DFT results

Task: estimate the HSE result for Ca₆PbO₈ in Fm-3m.
Answer: theoretical band gap 3.35 eV

Task: estimate the MPB, on r²SCAN+rVV10 result for zircon-type TaBO₄ (gap: own, wavelength: 450, height: 90).
Answer: minimum center-to-center spacing of two waveguides at a wavelength of 450 nm 616 nm

Q: What does r²SCAN+U give for Li₄Fe₃Ti₃Sn₂O₁₆ in Cm?
A: The V/N is 10.6 Å³/atom.

Q: What does r²SCAN give for Li2VF6 in P42/mnm (remark: the magnetic order is undecided)?
A: The maximum magnetic moment on an individual atom is 0.77 Bohr magnetons, the net magnetization is 0.13 T and the min(E_non-FM) − EFM is 0.0 meV per magnetic atom.

Q: What does r²SCAN give for corundum-type In₂S₃(0001)?
A: The surface energy is 0.24 J/m2.

Task: estimate the optB86b-vdW result for LaTe3 in Cmcm.
Answer: V/N 32.0 Å³/atom

Q: What does HSE give for Sr2CuTeO6 in I4/m?
A: The highest zone-centre vibrational wavenumber from HSE06, excluding the LO shift is 761 1/cm, the HSE06 IIR of the most intense line is 1939 km/mol per formula unit, the volume-normalized sum of all IR mode intensities calculated with HSE06 is 53.09 km/mol per Å³ and the fraction of the total IR intensity in the strongest line (HSE06) is 29 %.
In the lab, Sr2CuTeO6 (I4/m) shows a highest zone-centre phonon of 750.6 cm⁻¹ (polycrystal, 295 K, Raman).

Task: estimate the r²SCAN+rVV10 result for the (001) surface of Ba3LaO4 in C2/m.
Answer: E_vac − EF 2.66 eV

Q: What does r²SCAN+rVV10 give for the (10-10) surface of Ta3Te4 in P63/m?
A: The surface energy is 0.65 J/m2.

Task: estimate the r²SCAN with the gap of HSE06, with independent particles result for Cu2InBSe4 in I-4.
Answer: max. principal RI (λ = 1550 nm) 2.91

Task: estimate the r²SCAN+D4 result for alpha-As₂Te₃(401).
Answer: surface energy 0.19 J/m2

Task: estimate the r²SCAN result for the (112) surface of Sc3ZrO in P4/mmm.
Answer: surface energy 1.34 J/m2

Q: What does r²SCAN give for NbO₂F in Cc?
A: The mass density is 4.03 g/cm3, the energy relative to competing phases is 37 meV atom⁻¹ and the E_coh is 6.31 eV/atom.
Measurements on NbO2F (cubic, Pm-3m) find a density of 4 g/cm³ (298 K).

Q: What does HSE give for Ba₃Lu₂O₆ in I4/mmm?
A: The theoretical min. direct gap is 3.87 eV.

Q: What does HSE give for La₃WO₇ in Cmcm?
A: The theoretical band gap is 1.08 eV.

Q: What does DD-RSH-CAM with spin-orbit coupling give for tetragonal LaOF?
A: The theoretical DD-RSH-CAM minimum direct gap minus fundamental gap is 0.16 eV.